Simulation summary

We ran PET-OMat-S+D3(BJ) (machine-learned potential) on rhombohedral BiSb<sub>3</sub>Se<sub>2</sub>Te<sub>4</sub> (space group No. 160) and found that its formation energy is -0.22 eV/atom.
When CsKCrF6 (space group P63mc) is calculated with PBE+U, the formation energy is -2.98 eV/atom.
When trigonal CGe<sub>5</sub>Si<sub>4</sub>Sn<sub>2</sub> (space group No. 156) is calculated with GGA-PBE, the formation energy is 0.36 eV/atom.
We ran LAK on tetragonal Cr<sub>2</sub>In (space group No. 139) and found that its formation energy is 0.67 eV/atom.
When tetragonal O<sub>6</sub>SnSr<sub>2</sub>Zr (space group No. 123) is calculated with PW91 (remark: doubtful: it includes the strain energy of another functional's geometry), the formation energy is -2.83 eV/atom.
When monoclinic Ge<sub>2</sub>PdPt<sub>2</sub>RuSi<sub>2</sub> (space group No. 6) is calculated with MACE-MPA-0 (machine-learned potential), the formation energy is -0.56 eV/atom.
We ran PET-OMat-S (machine-learned potential) on KNaGeAs2 (space group Ima2) and found that its formation energy is -0.32 eV/atom.
We ran GGA-PBE on tetragonal Co<sub>2</sub>IN (space group No. 115) and found that its formation energy is 0.50 eV/atom.
When tetragonal La<sub>2</sub>O<sub>6</sub>VZn (space group No. 123) is calculated with GGA-PBEsol, the formation energy is -2.77 eV/atom.
When tetragonal ordered CdTe<sub>0.5</sub>Se<sub>0.5</sub> (space group No. 99) is calculated with rev-vdW-DF2, the formation energy is -0.35 eV/atom.
We ran r²SCAN on W4SSe7 (space group P3m1) (remark: doubtful: it includes the strain energy of another functional's geometry) and found that its formation energy is -0.62 eV/atom.
When rhombohedral CrMn<sub>2</sub>O<sub>9</sub>Sr<sub>3</sub> (space group No. 160) is calculated with PBE+U, the formation energy is -2.50 eV/atom.
When monoclinic CdO<sub>3</sub>Sn (space group No. 12) is calculated with LDA, the formation energy is -1.66 eV/atom.
We ran PBE+D3(BJ) on hexagonal ReSTe (space group No. 187) and found that its formation energy is -0.08 eV/atom.
When a sheet of AsSc<sub>3</sub>SeTe<sub>5</sub> is calculated with GGA-PBEsol, the formation energy is -0.86 eV/atom.
When trigonal HfS<sub>6</sub>VZr (space group No. 156) is calculated with BLYP (remark: doubtful: it includes the strain energy of another functional's geometry), the formation energy is -1.05 eV/atom.
We ran PBE+D3(BJ) on monoclinic Cl<sub>4</sub>CuSc (space group No. 10) and found that its formation energy is -1.59 eV/atom.
We ran SevenNet-0 (machine-learned potential) on rhombohedral C<sub>4</sub>Hf<sub>3</sub>W (space group No. 166) and found that its formation energy is -0.76 eV/atom.
We ran PET-OMat-S (machine-learned potential) on a sheet of MoNbTe<sub>4</sub> and found that its formation energy is -0.36 eV/atom.
When trigonal AlAsIn<sub>2</sub>P<sub>2</sub> (space group No. 156) is calculated with SevenNet-0 (machine-learned potential), the formation energy is -0.33 eV/atom.
As measured, Mo3Ga (Pm-3n) has a formation enthalpy of -66.4 kJ/mol (powder, high-temperature direct synthesis calorimetry). We ran SevenNet-l3i5 (machine-learned potential) on A15 Mo3Ga (space group Pm-3n) and found that its formation energy is -0.20 eV/atom.
When orthorhombic CrHo<sub>2</sub>Ni<sub>2</sub>Si<sub>5</sub> (space group No. 72) is calculated with GGA-PBE, the formation energy is -0.69 eV/atom.
We ran PET-MAD-S 1.6 (machine-learned potential) on Pt4Ge3Si3 (space group P-6m2) and found that its formation energy is -0.43 eV/atom.
When Hf3SnS8 (space group P-4m2) is calculated with GGA-PBE, the formation energy is -1.01 eV/atom.
We ran rev-vdW-DF2 on orthorhombic Br<sub>5</sub>CsIPdRb (space group No. 44) and found that its formation energy is -1.27 eV/atom.
We ran PET-MAD-S 1.6 (machine-learned potential) on a sheet of WReS4 and found that its formation energy is -0.72 eV/atom.
We ran GGA-PBE on orthorhombic Co<sub>3</sub>Ni<sub>3</sub>TiW (space group No. 25) and found that its formation energy is -0.20 eV/atom.
When tetragonal AgIn<sub>4</sub> (space group No. 139) is calculated with GGA-PBE, the formation energy is 0.01 eV/atom.
When monoclinic ordered PbGe<sub>0.5</sub>Si<sub>0.5</sub>O<sub>4</sub> (space group No. 6) is calculated with MACE-MPA-0 (machine-learned potential), the formation energy is -1.50 eV/atom.
We ran PET-OMat-S (machine-learned potential) on trigonal Cd<sub>3</sub>S<sub>2</sub>Se<sub>3</sub>TeZn<sub>3</sub> (space group No. 157) and found that its formation energy is -0.62 eV/atom.
When orthorhombic HgO<sub>6</sub>Pt<sub>3</sub> (space group No. 65) is calculated with r²SCAN, the formation energy is -0.64 eV/atom.
We ran SCAN on tetragonal Au<sub>3</sub>Se<sub>2</sub> (space group No. 99) (remark: doubtful: it includes the strain energy of another functional's geometry) and found that its formation energy is 0.24 eV/atom.